First-principles data

ordered In0.375Ga0.25Al0.375N (No. 156), +1.2% axial strain in the [11-20] direction / SevenNet-0 (machine-learned potential) / cell volume per atom 13 Å³/atom
PtPb3Se2Te2 (Pm) / SevenNet-0 (machine-learned potential) / cell volume per atom 31 Å³/atom
rutile GeO2 (No. 136) / DFT (PBE) / cell volume per atom 10 Å³/atom; vs experiment: volume = 9.22 Å³/atom (diffraction)
AlNbO4 (P-4m2) / DFT (PBEsol) / cell volume per atom 10 Å³/atom